compound & space group & experiment & functional & remark & result \\
\hline
bismuth niobium vanadium oxide (Bi₃Nb₁₂VO₃₆) & No. 1 & - & r²SCAN & the magnetic order is undecided & maximum on-site magnetic moment 1.50 μ_B; μ_0M_s 0.03 T; energy change from FM to the most stable non-FM ordering 0.0 meV per magnetic atom \\
α-TiO & No. 12 & - & r²SCAN & the magnetic order is undecided & maximum on-site magnetic moment 0.23 μ_B; μ_0M_s 0.00 T; abs((N_↑ − N_↓)/(N_↑ + N_↓)) at EF 0.00 %; energy change from FM to the most stable non-FM ordering -3 meV per magnetic atom \\
copper manganese chromium oxide (Cu₇MnCr₈O₃₂) & No. 2 & - & r2SCAN+U & the magnetic order is undecided & maximum on-site magnetic moment 4.09 μ_B; μ_0M_s 0.00 T; energy change from FM to the most stable non-FM ordering -3 meV per magnetic atom \\
ordered Hf₀.₅Zr₀.₅CuGa & No. 26 & - & r²SCAN & the magnetic order is undecided & maximum on-site magnetic moment 0.13 μ_B; μ_0M_s 0.06 T; abs((N_↑ − N_↓)/(N_↑ + N_↓)) at EF 23 %; energy change from FM to the most stable non-FM ordering 1 meV per magnetic atom \\
V-Al compound V₄Al₅ & No. 69 & - & r²SCAN & - & maximum on-site magnetic moment 1.49 μ_B; μ_0M_s 0.00 T; abs((N_↑ − N_↓)/(N_↑ + N_↓)) at EF 0.00 %; energy change from FM to the most stable non-FM ordering -56 meV per magnetic atom \\
iron nickel germanide (Fe₄₇NiGe₁₆) & No. 139 & - & r²SCAN & - & maximum on-site magnetic moment 2.77 μ_B; μ_0M_s 1.82 T; abs((N_↑ − N_↓)/(N_↑ + N_↓)) at EF 9 %; energy change from FM to the most stable non-FM ordering 50 meV per magnetic atom \\
CaLa12Ag3Ge4S28 & P3 & - & r2SCANh & the magnetic order is undecided & maximum on-site magnetic moment 0.16 μ_B; μ_0M_s 0.01 T \\
sodium titanium fluoride (Na₂TiF₅) & No. 14 & - & r²SCAN & the magnetic order is undecided & maximum on-site magnetic moment 0.71 μ_B; μ_0M_s 0.11 T; energy change from FM to the most stable non-FM ordering 0.0 meV per magnetic atom \\
Ti-Au-Al compound Ti₂AuAl & No. 123 & - & r²SCAN & the magnetic order is undecided & maximum on-site magnetic moment 0.81 μ_B; μ_0M_s 0.37 T; abs((N_↑ − N_↓)/(N_↑ + N_↓)) at EF 34 %; energy change from FM to the most stable non-FM ordering 2 meV per magnetic atom \\
Mn3Pd7 & C2/m & - & r²SCAN & - & maximum on-site magnetic moment 4.20 μ_B; μ_0M_s 0.00 T; abs((N_↑ − N_↓)/(N_↑ + N_↓)) at EF 0.00 %; energy change from FM to the most stable non-FM ordering -46 meV per magnetic atom \\
Li₂₄Mn₃GeCl₃₂ & No. 139 & - & r2SCAN+U & the magnetic order is undecided & maximum on-site magnetic moment 4.48 μ_B; μ_0M_s 0.05 T; energy change from FM to the most stable non-FM ordering -1 meV per magnetic atom \\
Co-Ni compound Co₅Ni₄ & No. 139 & - & r²SCAN & - & maximum on-site magnetic moment 1.97 μ_B; μ_0M_s 1.44 T; abs((N_↑ − N_↓)/(N_↑ + N_↓)) at EF 70 %; energy change from FM to the most stable non-FM ordering 109 meV per magnetic atom \\
Fe3GaSi2 & P6/mmm & - & PBEsol & - & maximum on-site magnetic moment 1.46 μ_B; μ_0M_s 0.00 T; abs((N_↑ − N_↓)/(N_↑ + N_↓)) at EF 0.00 %; energy change from FM to the most stable non-FM ordering -18 meV per magnetic atom \\
Mg-Rh-In compound Mg₂RhIn₅ & No. 123 & - & r²SCAN & the magnetic order is undecided & maximum on-site magnetic moment 0.22 μ_B; μ_0M_s 0.01 T; abs((N_↑ − N_↓)/(N_↑ + N_↓)) at EF 5 %; energy change from FM to the most stable non-FM ordering 1 meV per magnetic atom \\
iron silicide (Fe₃Si) & No. 225 & ordered moment = 1.35 μB (DO3 ordered, for Fe, polarized neutron diffraction), saturation magnetisation = 1.24 T & r²SCAN & - & maximum on-site magnetic moment 2.65 μ_B; μ_0M_s 1.72 T; abs((N_↑ − N_↓)/(N_↑ + N_↓)) at EF 40 %; energy change from FM to the most stable non-FM ordering 80 meV per magnetic atom \\
strontium vanadium tungsten oxide (Sr₁₆V₇WO₃₂) & No. 123 & - & r2SCAN+U & the magnetic order is undecided & maximum on-site magnetic moment 1.42 μ_B; μ_0M_s 0.02 T; energy change from FM to the most stable non-FM ordering -48 meV per magnetic atom \\
Ca₈Mn₈VSi₇O₃₂ & No. 8 & - & HSE06 & the magnetic order is undecided & maximum on-site magnetic moment 4.27 μ_B; μ_0M_s 0.02 T; energy change from FM to the most stable non-FM ordering -16 meV per magnetic atom \\
Sc5HfC4 & C2/m & - & r²SCAN & - & maximum on-site magnetic moment 0.09 μ_B; μ_0M_s 0.08 T; abs((N_↑ − N_↓)/(N_↑ + N_↓)) at EF 33 % \\
L12 Ni₃In & - & - & PBEsol & - & maximum on-site magnetic moment 0.25 μ_B; μ_0M_s 0.16 T; abs((N_↑ − N_↓)/(N_↑ + N_↓)) at EF 63 %; energy change from FM to the most stable non-FM ordering 5 meV per magnetic atom \\
Fe-Co compound FeCo₅ & No. 164 & - & revTPSS & - & maximum on-site magnetic moment 2.71 μ_B; μ_0M_s 2.10 T; abs((N_↑ − N_↓)/(N_↑ + N_↓)) at EF 72 %; energy change from FM to the most stable non-FM ordering 197 meV per magnetic atom \\
Ca13Nb3Si8O36 & P1 & - & r²SCAN & the magnetic order is undecided & maximum on-site magnetic moment 0.41 μ_B; μ_0M_s 0.01 T; energy change from FM to the most stable non-FM ordering 0.0 meV per magnetic atom \\
Co-In-Sn compound Co₂InSn & No. 225 & - & r²SCAN & - & maximum on-site magnetic moment 0.98 μ_B; μ_0M_s 0.32 T; abs((N_↑ − N_↓)/(N_↑ + N_↓)) at EF 3 %; energy change from FM to the most stable non-FM ordering 59 meV per magnetic atom \\
vanadium sulfide (V₅S₄) & No. 87 & - & r²SCAN & - & maximum on-site magnetic moment 1.36 μ_B; μ_0M_s 0.00 T; abs((N_↑ − N_↓)/(N_↑ + N_↓)) at EF 0.00 % \\
Ca₈La₈Co₇CrNb₈O₄₈ & No. 1 & - & r2SCAN+U & - & maximum on-site magnetic moment 3.01 μ_B; μ_0M_s 0.01 T; energy change from FM to the most stable non-FM ordering -6 meV per magnetic atom \\